Li3P (P63/mmc): theory against experiment

### Volume
| source | value | notes |
|---|---|---|
| DFT-LDA | 13.69 Å³/atom | calculated |
| HSE06+D3 | 13.15 Å³/atom | calculated |
| lab | 14.63 Å³/atom | 167 K, diffraction |

### Density
| source | value | notes |
|---|---|---|
| HSE06+D3 | 1.63 g/cm³ | calculated |
| DFT-LDA | 1.57 g/cm³ | calculated |
| lab | 1.43 g/cm³ | hexagonal |
| lab | 1.44 g/cm³ | hexagonal, calculated from X-ray cell |